Computed values

InGaAl2N4 [Pmm2] by DFT (PBEsol) => average volume per atom 11.8 Å3/atom
Be2RuPt [P4/mmm], at 2 GPa by r2SCAN+rVV10 (remark: without LO-TO splitting) => maximum zone-center phonon frequency (no LO-TO splitting) 509 1/cm
HfSiC2 [P63mc], +1.5% biaxial strain in the (0001) plane, other dimensions held by DFT (PBE) => computed bandgap 1.12 eV
CsW2N6 [Fd-3m] by PET-OMAD-S (machine-learned potential) => Hill shear modulus 31.61 GPa, Young's modulus (Voigt–Reuss–Hill average) 84.54 GPa, c11 118.3 GPa, c12 70.59 GPa, c44 38.19 GPa
NiCu5 [C2/m], -1% biaxial strain in the (001) plane by PET-OMAD-S (machine-learned potential) => average volume per atom 11.0 Å3/atom
Ga2NAs [P3m1], +1% biaxial strain in the (10-10) plane by DFT (PBEsol) => average volume per atom 17.2 Å3/atom
MoReS2Se2 [P-6m2], +0.5% biaxial strain in the (0001) plane by r2SCAN+D3(BJ) => density of electronic states g(E) within roughly 0.2 eV on either side of the Fermi level 0.508 states/eV per atom, E_strain 0.485 meV/atom, average in-plane stress (tensile positive) 0.815 GPa
YGe2 [P6/mmm] by revTPSS => D(EF) 0.457 states/eV per atom, Fermi-surface average of vF 7.331 10⁵ m/s
Pt2Pd2GeSi3 [Pm] by DFT (PBEsol) => density of electronic states g(E) within roughly 0.4 eV on either side of the Fermi level 0.258 states/eV per atom
yttrium(III) oxide (Y2O3) [P21/m] by DFT-LDA => electron effective mass 0.95 m_e
Sc2SeTe2, isolated sheet, uniaxial strain of +3% in the sheet plane, transverse to the shortest primitive vector, no Poisson relaxation by DFT (PBE) (remark: doubtful) => electron effective mass 0.59 m_e
CoAgCu4 [Pm] by DFT (PBEsol) => ΔEf 0.16 eV atom⁻¹
Zr2TiSSe5 [Cm], -1% uniaxial strain parallel to [010] by PBE+D3(BJ) => average volume per atom 22.5 Å3/atom
Ir5Rh [Pmm2] by optB88-vdW => computed bandgap 0.00 eV
S [P3221], +1.5% biaxial strain in the (0001) plane by r2SCAN+D3(BJ) => minimum optical phonon frequency ω_min at the Γ point (imaginary modes negative) 20.45 1/cm
HfMoN2 [P-6m2] by AM05 (remark: doubtful) => Fermi-surface average of vF 2.772 10⁵ m/s
PdTaNbSe6 [Cm] by rVV10 => density of electronic states g(E) within roughly 0.2 eV on either side of the Fermi level 0.166 states/eV per atom
Pb2CoCdO4 [P4/mmm] by DFT (PBEsol) => lattice parameter a 3.805 Å
ordered Hf0.75Zr0.25O2 [Pmm2], pressure: 4 GPa by DFT (PBEsol) => minimum optical phonon frequency ω_min at the Γ point (imaginary modes negative) 85.31 1/cm
wurtzite ZnTe [P63mc] by revPBE+D3 => ΔEf -0.41 eV atom⁻¹ [experiment: ZnTe (F-43m): formation enthalpy -28.1 kcal/mol, or -0.609 eV/atom (298 K)]
AgCu2Sn [Pmn21], +1% (001) biaxial strain, out-of-plane dimension fixed by PBE+rVV10L => density of electronic states g(E) within roughly 0.2 eV on either side of the Fermi level 0.289 states/eV per atom
tetragonal perovskite barium titanium oxide, +2.4% (100) biaxial strain, out-of-plane dimension fixed by rigid-ion Morse (force field) (remark: doubtful; without LO-TO splitting) => maximum zone-center phonon frequency (no LO-TO splitting) 612 1/cm [experiment: unstrained BaTiO3 (P4mm): highest zone-centre phonon 515 cm⁻¹ (single crystal, Raman)]
YBi2O4Cl [P4/mmm], +1.5% uniaxial strain parallel to [001] by DFT (PBE) => average volume per atom 17.4 Å3/atom [experiment: unstrained YBi2O4Cl (P4/mmm): volume 16.46 Å³/atom (diffraction)]
Sn2GeSi [P-4m2] by GFN1-xTB (tight binding) => c44 19.24 GPa, polycrystalline Poisson's ratio ν (Hill average) 0.388, estimated Vickers hardness (empirical correlation) 2.393 GPa, longitudinal sound velocity vl (polycrystalline) 4.157 km/s, vt (polycrystal) 1.776 km/s, Debye temperature ΘD from the average sound velocity 196.9 K
LaSc3N4 [I4/mmm] by DFT (PBEsol) => average volume per atom 13.1 Å3/atom
YAl3O6 [R3], cell parameters taken from InAl3O6 by r2SCAN meta-GGA => average nearest-neighbor distance 1.890 Å, average distance from the Y site to its 6 nearest neighbors 2.291 Å
lead zirconate titanate 50/50 (Pb2ZrTiO6) [R3m] by MACE-MPA-0 (machine-learned potential) => energy difference ΔE with respect to the P4/mmm phase -40.90 meV/atom
Ca2PbZrO6 [Fm-3m] by GW (G₀W₀@PBE) => computed direct gap Eg,dir 3.999 eV
Pb2ScTaS6 [C2/m], +1% uniaxial strain along [100] by DFT (PBE) => orientationally averaged effective hole mass (harmonic average) 0.489 m_e, E_strain 0.532 meV/atom, stress along the uniaxial loading direction (positive for tension) 0.771 GPa
MnFeNi [Imm2], -2.4% isotropic strain within the (001) plane by DFT (PBEsol) (remark: doubtful) => lattice parameter a 2.353 Å, unit-cell parameter b 3.378 Å, c 7.405 Å, crystallographic density Dx 9.560 g cm⁻³, average nearest-neighbor distance 2.353 Å, minimum first-shell distance around Mn 2.353 Å
In5ScN6 [R3], on the lattice of In5AlN6 by rSCAN => orientationally averaged effective hole mass (harmonic average) 0.433 m_e
Eu3TiO5 [I4/mcm] by PBE+U => total magnetic moment per atom 2.33 Bohr magnetons per atom